[SevenNet-0 (machine-learned potential)] Re (P63/mmc), (0001) surface, 6.7 Å film: surface formation energy = 2.30 J m⁻²
[MACE-MPA-0 (machine-learned potential)] LiGaGe (P6₃mc), (112̄0) face, thickness t = 4.2 Å: surface formation energy = 0.62 J m⁻²
[SevenNet-0 (machine-learned potential)] ordered Na₀.₇₅Li₀.₂₅TaO₃ (R32): modulus of rigidity (Hill average) = 66.70 GPa, VRH-averaged elastic modulus E = 170.9 GPa, highest phonon frequency at q = 0 for the cell used in the calculation = 913.2 1/cm, mixing enthalpy with respect to R3̄c LiTaO₃ and R3̄c NaTaO₃ = 11.66 meV/atom, Poisson's ratio (Voigt–Reuss–Hill average) = 0.281, polycrystalline longitudinal sound velocity = 5.638 km s⁻¹
[HSE06@PBE] Ga5P2As3 (Cm), neutral As-on-P antisite, 30-atom cell (remark: doubtful): computed largest E_g near the Fermi energy = 1.743 eV [lab value: undoped GaAs0.6P0.4 (alloy, F-43m): band gap 1.91 eV (300 K)]
[LDA] ordered SnS₀.₅Se₀.₅ (Amm2), atomically thin sheet, 1 ML: electron effective mass = 0.13 mₑ
[revPBE] MgFeF₄, thin film exposing the (100) face, film thickness ca. 10 Å, Miller indices {110} referred to the underlying tetragonal lattice: net magnetic moment μ = 0.67 μB/atom
[PBE] Ga₂AlN₃ (P3m1), +4.5% biaxial epitaxial strain on (0001), i.e. {111} referred to the cubic parent cell: computed largest E_g near the Fermi energy = 1.725 eV, computed energy separation between the highest filled and lowest empty states = 1.725 eV [lab value: Ga2AlN3 (alloy, P63mc): band gap 4.09 eV (film, photoluminescence peak)]
[rev-vdW-DF2] ordered Sn₀.₂₅Si₀.₂₅Ge₀.₅ (R3m), Ga atom occupying a Sn lattice site, on 1 of 7 sublattice sites: DOS near E_F (about ±0.4 eV) = 0.128 states/eV per atom
[SCAN] GeSi5N8 (I-4), neutral Si vacancy (site 2 of 2), 28-atom cell: computed largest E_g near the Fermi energy = 2.538 eV, computed energy separation between the highest filled and lowest empty states = 0.391 eV
[PBEsol] ZnSnAsSb (R3m): computed E_gap = 0.00 eV
[PW91] ordered EuSe₀.₂₅S₀.₇₅ (Pm3̄m): largest atomic spin magnetic moment = 6.737 μB
[LDA] Ge2N2O (Cmc21): highest phonon frequency at q = 0 for the cell used in the calculation = 906.3 1/cm
[AM05] ScInAl₂O₆ (R3), neutral In-on-Al antisite (site 1 of 2), periodic cell with 40 atoms: computed largest E_g near the Fermi energy = 3.430 eV, computed energy separation between the highest filled and lowest empty states = 3.430 eV
[SevenNet-l3i5 (machine-learned potential)] Al2PAs (R3m): wavenumber of the lowest-lying optical phonon at the Brillouin zone centre (negative if imaginary) = 90.14 1/cm
[HSE06@PBE] ZnO (F-43m): computed E_gap = 2.34 eV [lab value: band gap 3.27 eV (zinc blende)]
[PBEsol] half-Heusler LuNiSb (F-43m), Hf substituting for Lu, 1 in 8: lattice parameter along the a axis = 6.161 Å, average bond length at the dopant site (4 nearest neighbors) = 2.579 Å, volume change per atom = -1.061 %
[EAM (force field)] FeCo₂Pd₂ (C2/m): modulus of rigidity (Hill average) = 50.05 GPa, VRH-averaged elastic modulus E = 137.4 GPa, Poisson's ratio (Voigt–Reuss–Hill average) = 0.372, polycrystalline longitudinal sound velocity = 4.961 km s⁻¹, v_t (polycrystal) = 2.237 km s⁻¹, Debye temperature Θ_D from the average sound velocity = 320.8 K
[PET-OMat-S+D3(BJ) (machine-learned potential)] BiSb3SeTe5 (Cm), neutral Te vacancy (site 3 of 5), 30-atom cell, from the pure elements: defect formation energy = 1.39 eV
[PBEsol] LaSnPb₂ (P4/mmm): computed E_gap = 0.00 eV
[LDA] Si₃H, atomically thin sheet, chlorine replacing the outermost hydrogen: conduction band minimum below the vacuum level = 5.06 eV
[r²SCAN] high quartz (silica) (remark: doubtful: it includes the strain energy of another functional's geometry): ΔH_f = -3.05 eV per atom [lab value: SiO2 (α): formation enthalpy -910.86 kJ/mol, or -3.1468 eV/atom (298 K)]
[r²SCAN] cristobalite-type boron phosphate, Sn atom occupying a P lattice site, on 1 of 5 sublattice sites: net spin magnetisation per cell = 1 μB, largest atomic spin magnetic moment = 0.149 μB
[PBE] strontium zirconate (Pnma), (100) face, thickness t = 11.8 Å: conduction band minimum below the vacuum level = 2.14 eV
[PBEsol] TiMoCS (P-6m2), (11-20) surface, 8.0 Å film: WF = 4.62 eV